compound; space group; system; functional; remark; result; experiment
BiSbSe2Te; -; two-dimensional structure, bilayer, one layer rotated by 180°, Se directly above Se; revPBE+D3(BJ); -; electron affinity 4.45 eV; -
K2ClBr; R-3m, rhombohedral; -; PBE; -; volume 35.0 Å³ per atom; -
Sb2Se3; -; sheet, two layers, turned 180°, Se over Se; PBE+D3(BJ); -; binding energy of the two layers 0.225 J/m²; -
Fe2PtNi; P4/mmm, tetragonal; -; WC; -; magnetic moment 1.60 μB per atom; -
WS2; -; sheet, two layers, turned 180°, S over W; GLLB-SC; -; computed band gap 2.01 eV; -
Hf2Zr2CN3; Cm, monoclinic; 4/4 superlattice; PBEsol; -; formation energy -1.76 eV per atom; -
Ti2TaCrC2; P63/mmc, hexagonal; -; PBE; -; "density of states within about 0.4 eV of the Fermi level 0.489 states/eV per atom; spin polarisation near the Fermi level 10.20 %; largest spin moment on one atom 2.547 μB"; -
CsGeI2Br; Pmmm, orthorhombic; -; HSE06@PBE; -; computed band gap 1.96 eV; -
Cu3Ga; P63/mmc, hexagonal; -; PBE; -; density of states within about 0.4 eV of the Fermi level 0.312 states/eV per atom; -
WTe2 (tungsten(IV) telluride); -; two-dimensional structure, bilayer, parallel stacking, Te above a hollow site; HSE06; -; computed smallest direct gap 1.579 eV; -
PdPtGeSi; Pm, monoclinic; 1/1 superlattice; PET-OMat-S (machine-learned potential); -; volume 16.0 Å³ per atom; -
In2Al2SbAsP2; Pmm2, orthorhombic; 1/1 superlattice; TPSS; doubtful: it includes the strain energy of another functional's geometry; formation energy -0.27 eV per atom; -
PdBrCl; P2/c; 2 + 2 superlattice; PBE+rVV10L; -; electron effective mass 0.69 electron masses; -
Zn2PBr; -; two-dimensional structure, bilayer, 180° twist, Br on top of Zn; HSE06; -; computed smallest direct gap 0.944 eV; -
ScInAlN3; I4mm, tetragonal; -; PBEsol; -; formation energy -0.96 eV per atom; -
cubic lanthanum aluminium oxide; Pm-3m, cubic; -; HSEsol; -; computed band gap 4.79 eV; LaAlO3 (R-3c): band gap 5.6 eV (single crystal, optical measurement)
Cd2SSe; P3m1; -; PBE+D3(BJ); -; formation energy -0.61 eV per atom; -
YTaO4 (yttrium orthotantalate); P21, monoclinic; -; PBE; -; "density 7.620 g/cm³; mean distance to the nearest neighbour 2.047 Å; lattice constant a 5.196 Å; lattice constant b 5.219 Å; lattice constant c 5.418 Å; β of the conventional cell 97.93 °"; YTaO4 (phase not stated): density 7.5 g/cm³ (Nb-activated phosphor)
AlGaCO; R3m, rhombohedral; 2/2 superlattice; PBEsol; -; "density 4.354 g/cm³; mean distance to the nearest neighbour 1.935 Å; lattice constant a 3.261 Å; lattice constant c 30.99 Å; mean distance from Ga to its 4 nearest neighbours 2.000 Å; mean distance from Al to its 4 nearest neighbours 1.962 Å"; -
TmFe2SiGe; I4mm, tetragonal; 1/1 superlattice; PET-OMat-S (machine-learned potential); -; bulk modulus 133 GPa; -
InGaSe2; -; two-dimensional structure, bilayer, 180° twist, Se on top of Ga; PET-MAD-S 1.6+D3(BJ) (machine-learned potential); -; binding energy of the two layers 0.294 J/m²; -
Zn4TeSSe2; P3m1, trigonal; 3/3 superlattice; LDA; -; hole mass (harmonic mean over directions) 0.260 m_e; -
ReO3-type molybdic anhydride; Pm-3m, cubic; -; PBE; -; "density 4.292 g/cm³; mean distance to the nearest neighbour 1.909 Å; lattice constant a 3.819 Å; mean distance from Mo to its 6 nearest neighbours 1.909 Å"; MoO3 (orthorhombic, Pnma): density 4.692 g/cm³
HfMoV2O8; C222; 1 + 1 superlattice; PBEsol; -; formation energy -2.53 eV per atom; -